Simulation summary

BiScSeTe2 (R3m, no. 160) | PBE+D3(BJ) | elastic constant C13 25.32 GPa | elastic constant C33 64.67 GPa | elastic constant C44 29.99 GPa
tantalum titanium carbide Ta5TiC6 (Cmmm, no. 65) | PBEsol (remark: doubtful: the k-mesh, or the interpolation on it, may be too coarse) | lattice constant b 13.23 Å | shortest distance from Ta to its first shell of neighbours 2.182 Å | longest distance from Ta to its first shell of neighbours 2.247 Å
NbMoCSi (Pmm2) | r2SCAN | density 7.205 g/cm³ | mean distance to the nearest neighbour 2.317 Å
hafnium zirconium titanium selenide HfZrTiSe6 (R3, no. 146) | LDA | volume 22.4 Å³/atom
In4O10SiSn (Amm2, no. 38) | r2SCAN | hole mass (harmonic mean over directions) 2.747 m_e
sodium manganese chloride Na2MnCl4 (Pbam, no. 55) | SevenNet-l3i5 (machine-learned potential) | volume 23.2 Å³/atom; vs lab value: volume 22.66 Å³/atom (diffraction)
BiCuOTe (P4/nmm, no. 129) | PBE | volume 20.2 Å³/atom
MoSe2, sheet, +1% biaxial strain in its plane | PBE | energy relative to the unstrained cell 2.414 meV/atom | mean in-plane stress, positive in tension 1.295 N/m